Calculated properties

Formula & Space group & Case & Method & Remark & Result & experiment \\
\hline
MoSeTe & - & sheet & PBE & - & a 3.320 Å; unit cell dimension b 6.329 Å; average distance from each atom to its closest neighbor 2.619 Å; distance between the outermost atomic planes 3.718 Å; mean bond length at the Te site for 3-fold coordination 2.842 Å & - \\
CoCuSn$_2$ & P-3m1 & (10-10)-oriented surface, 3.4 Å thick & r2SCAN & doubtful: it includes the strain energy of another functional's geometry & E$_{surf}$ 1.14 J m-2 & - \\
C2Si & P3m1 & (11-20) surface, 8.8 Å film & PW91 & - & VBM depth below vacuum 4.98 eV & - \\
rutile-type PdF2 & P42/mnm & (100) surface, 12.0 Å film & vdW-DF-cx & - & density of states within about 0.2 eV of the Fermi energy 0.727 states/eV per atom & - \\
barite-type BaSeO$_4$ & - & (100)-oriented surface, 9.2 Å thick & PBE & - & E$_{surf}$ 0.42 J m-2 & - \\
Ge$_3$Si$_3$N$_8$ & R-3m & neutral vacancy on the germanium sublattice (4-fold site), 28 atoms/cell & PBE & - & avg. 1NN radial relaxation around the defect (+ outward, − inward) 0.169 Å; largest displacement of a host atom 0.191 Å & - \\
NaTl-type LiCd & - & (111)-oriented surface, 3.8 Å thick & PBEsol & - & E$_{surf}$ 1.05 J m-2 & - \\
MgZnO$_2$ & R-3m & neutral vacancy on the zinc sublattice, 28 atoms/cell & LDA (VWN) & doubtful: the moment doesn't fit the electron count, so bands are partly filled on this k-mesh & net magnetic moment of the simulation cell (spin only) 1.81 μ_B; largest local spin magnetic moment μ$_{spin}$ 0.123 μ_B & - \\
tetragonal SrTiO3 & I4/mcm & - & r2SCAN & - & V/N 12.0 A^3/atom & volume 11.84 Å³/atom (diffraction) \\
Li$_3$InGa & R3m & neutral vacancy on the lithium sublattice (next to 3 Ga, 4 In and 7 Li), 35 atoms/cell & PBEsol & - & density of states within about 0.4 eV of the Fermi energy 0.218 states/eV per atom & - \\
Pd$_3$Pt$_2$NiSi$_3$ & Pm & - & MACE-MPA-0 (machine-learned potential) & - & elastic Debye temperature θ$_D$ 293.7 K & - \\
LiTaO$_3$ & Cmcm & (010)-oriented surface, 11.3 Å thick & PW91 & doubtful: it includes the strain energy of another functional's geometry & E$_{surf}$ 3.04 J m-2 & - \\
MgPbO$_2$ & P4mm & neutral vacancy on the oxygen sublattice, 32 atoms/cell & r²SCAN+D3(BJ) & doubtful & net magnetic moment of the simulation cell (spin only) 0.222 μ_B; largest local spin magnetic moment μ$_{spin}$ 0.034 μ_B & - \\
beta-Si3N4 & P63/m & B substituting for Si, 1 in 12 & PBE+D3 & doubtful: the moment doesn't fit the electron count, so bands are partly filled on this k-mesh & net magnetic moment of the simulation cell (spin only) 0.778 μ_B; largest local spin magnetic moment μ$_{spin}$ 0.160 μ_B & - \\
Co & Fm-3m & neutral nitrogen at an interstitial site, 27-atom supercell, referenced to the pure elements & r2SCAN & - & E$_{form}$ 1.16 eV & - \\
AlNbO$_4$ & P2$_1$ & - & PBEsol & - & formation energy -2.81 eV per atom & - \\